{"formula": "CoHf2N2", "sg": "I4/mmm", "xc": "r²SCAN", "net magnetic moment [μB/atom]": 0.16}
{"formula": "Cu2S2SeSn", "sg": "Cmc21", "xc": "r²SCAN", "electron-phonon coupling λ with 0.05 holes per atom in r2SCAN": 0.176, "logarithmic mean energy of the phonons that couple with 0.05 holes per atom in r2SCAN [meV]": 12.4, "superconducting temperature by anisotropic theory with 0.05 holes per atom in r2SCAN [K]": 0.0, "superconducting temperature with 0.05 holes per atom in r2SCAN [K]": 0.0}
{"formula": "Mg2SnGeP4", "sg": "I-4", "xc": "evGW0 from r2SCAN", "least direct gap by evGW0 [eV]": 2.53}
{"formula": "Au2Er7Te2", "sg": "C2/m", "xc": "r2SCAN+rVV10", "formation energy [eV/atom]": -0.97}
{"formula": "CaTe3O8", "sg": "P42/m", "xc": "r²SCAN", "volume [Å³/atom]": 12.8, "measured": "CaTe3O8 (C2/c): volume = 13.37 Å³/atom (diffraction)"}
{"formula": "Cd2MgTe3", "sg": "Imm2", "xc": "DD-r2SCANH with spin-orbit coupling", "excess of the least direct gap over the band gap by DD-r2SCANH [eV]": 0.00}
{"formula": "Ba4P", "sg": "R-3m", "xc": "r²SCAN", "density [g/cm³]": 3.31, "cohesive energy [eV/atom]": 2.93, "states at Fermi level [per eV per atom]": 0.33}
{"formula": "MgNb2O6", "sg": "Pnma", "xc": "HSE06", "formation energy [eV/atom]": -2.75, "measured": "MgNb2O6 (Pbcn): formation enthalpy = -2576 kJ/mol, or -2.966 eV/atom (powder, DSC heat of reaction of MgO with Nb2O5)"}